AgZnPO4 (P21/c): calculated and measured properties

Volume. Calculations give 14.03 Å³/atom with DFT-r2SCAN. Experiment gives 14.08 Å³/atom (296 K, diffraction).